Calculated properties

- Cu₂CdGeTe₂Se₂ [#5]: HSE06+D3 theoretical bandgap 0.95 eV
- LaNb₂Ge₂ (lanthanum niobium germanide) [#139], (103) slab: DFT (r2SCAN) E_surf 1.50 J/m²
- ZrTiB₄ (zirconium titanium boride) [#191], (101̄3) slab: r2SCAN+rVV10 WF 4.16 eV
- Mo₁₅Se₁₉ (molybdenum selenide) [#176]: DFT (r2SCAN) mean atomic volume 23.3 Å³/atom; vs measured: Mo15Se19 (R-3c): volume = 22.53 Å³/atom (diffraction)
- MgHgSn₂P₄ (magnesium mercury tin phosphide) [#82], (110) slab: band alignment in G0W0 (on r2SCAN's bands) E_vac − E_VBM at the G0W0 level 6.04 eV, electron affinity χ at the G_0W_0 level 4.66 eV
- Bi₄GeSe₇ [#164]: r2SCAN+rVV10 theoretical bandgap 0.65 eV
- ZrGe₂O₆ [#162]: HSEsol mean atomic volume 10.2 Å³/atom
- La₂InO₂ (lanthanum indium oxide) [#139]: DFT (r2SCAN) magnetization M 0.00 μB/atom
- LaYSe₃ (lanthanum yttrium selenide) [#62]: DFT (r2SCAN) theoretical bandgap 0.92 eV
- ZnInGeAs₃ [#20], (310) slab: DFT (r2SCAN) (remark: on (310), next to As and Ge) Ea(H₂(g) dissociative adsorption, r2SCAN) 0.553 eV, r2SCAN H₂* dissociation barrier 0.60 eV, r2SCAN transition-state energy for H₂ dissociation 0.55 eV, r2SCAN final-state (FS) energy of H₂ split into neighbouring adsorbates -0.84 eV
- Y4As3Se [I4/mmm]: r2SCAN+rVV10 shear modulus G 59 GPa, Young's modulus 144 GPa
- SrRh₃Ge₂ (strontium rhodium germanide) [#191], (202̄1) slab: r2SCAN+rVV10 WF 3.94 eV
- rhombohedral bismuth selenide, (0001) slab: r2SCAN+D4 E_surf 0.13 J/m²
- Li3DyPd8Sn4 [Pm-3m]: DFT (r2SCAN) K0 117 GPa
- Mg₂Ga₂S₅ (magnesium gallium sulfide) [#164]: r2SCAN+rVV10 magnetization M 0.00 μB/atom
- SrPtIn₄ intermetallic [#63], Hᵢ defect: DFT (r2SCAN) total magnetic moment of the cell with one extra H atom relative to the pristine cell 0.00 μ_B
- CuAu intermetallic [#74]: revTPSS D_calc 15.24 g/cm3, electronic density of states at the Fermi level N(EF) 0.27 per eV per atom; vs measured: CuAu (tetra-auricupride, P4/mmm): density = 15.03 g/cm³
- face-centered cubic gold, (110) slab: DFT (r2SCAN) E_surf 1.00 J/m²; vs measured: Au (fcc, Fm-3m): mean surface energy = 1.4 J/m²
- AgBiO₂ (silver bismuth oxide) [#11]: r2SCAN, of the electrons alone, at long wavelengths linear birefringence 0.236, n 2.419
- Er6Ag2In [Immm]: DFT (r2SCAN) mean atomic volume 26.8 Å³/atom
- Co₃B (tricobalt boride) [#62], (010) slab: DFT (r2SCAN) E_surf 2.85 J/m²
- spinel Y₂CdSe₄ [#227]: the study of doping limits (r2SCAN, against HSE06's band edges) n-type dopability limit below the conduction-band minimum (CBM) -0.80 eV, p-type doping limit above the VBM 0.21 eV
- CuAu-ordered InGaP₂: hybrid DFT (HSE06) magnetization M 0.00 μB/atom
- In₂AlP₃ (indium aluminum phosphide) [#119], Pd(In) defect: r2SCAN, against HSE06's band edges donor depth below Ec 1.62 eV, defect acceptor level above the valence band edge 0.88 eV, deepest defect level measured from the nearest band edge 0.88 eV
- Cs₄LaSc₃P₈S₂₈ [#5]: HSEsol E_form -0.99 eV atom⁻¹
- ZnPdF₆ (zinc palladium fluoride) [#148]: hybrid DFT (HSE06) theoretical bandgap 3.87 eV
- Mn(NO₃)₂ (manganese nitrate) [#205]: DFT (r2SCAN) max. atomic moment 4.28 μ_B, μ_0M_s 0.00 T, energy change from FM to the most stable non-FM ordering -1 meV per magnetic atom
- Hf₃SiO₈ [#215], (111) slab: DFT (r2SCAN) E_surf 1.49 J/m²
- sigma-nickel pyrophosphate, (011) slab: r2SCAN+U E_surf 0.76 J/m²
- PrMg₅ intermetallic [#191], Asᵢ defect: DFT (r2SCAN) (remark: 4f moments left out) effective volume of one added arsenic atom 9.0 Å3, total magnetic moment of the cell with one extra As atom relative to the pristine cell 0.00 μ_B
- AlSbO₄ (aluminum antimonate) [#65]: hybrid DFT (HSE06) theoretical minimum direct band gap 3.83 eV, theoretical band gap with SOC 3.84 eV
- CdAlAsSe [R3m]: HSE06+D3 E_form -0.60 eV atom⁻¹